Computed values

Compound; Space group; System; Method; Computed energy band gap [eV]; expt.
ZrSeS; P-4m2, #115; -; HSE; 0.76; ZrSeS (alloy, P-3m1): band gap 1.32 eV (optical absorption)
Co5Pd4Ni; P3m1, #156; -; GGA-PBEsol; 0.00; -
methyl cyanide (C2H3N); P21/c, #14; at a pressure of 6 GPa; DD-r2SCANH; 9.26; -
orthorhombic barium disilicide; -; -; GW (G0W0@r2SCAN); 1.46; band gap 1.24 eV (diffuse reflectance)
Ga2InPAs2; P3m1, #156; +3% (0001) biaxial strain; HSE; 0.78; -
Pb4S3Te; Amm2; -; M06-HF; 5.47; -
C14H24N2NiO15P4; C2/c, #15; -; HSE; 4.06; -
TiWCo5IrAl4; Pmmm, #47; -; r²SCAN; 0.00; -
CIN; R3m; -; HSE06+D3; 5.76; -
C18H12CuS12; P-1, #2; -0.75% (010) biaxial strain; HSE06+D3(BJ); 0.00; -
CuMoSe3Te; Pm, #6; -; SOGGA; 0.00; -
MgPbZn2Se2S2; Cm, #8; at the lattice parameters of MgHgZn2Se2S2; HISS+SOC; 1.55; -
Y5Ti3N8; R-3m, #166; uniaxially strained by -0.8% along [1-100]; HSE; 0.00; -
CaPdAl2Ge; I4mm, #107; -; HISS; 0.00; -
CaPt2GaPb; P4/nmm, #129; -2.4% (001) biaxial strain, out-of-plane dimension fixed; LDA; 0.00; -
ZrGe; F-43m; -; HSE12s; 0.48; ZrGe (Pnma): band gap 0 eV (metallic, no gap)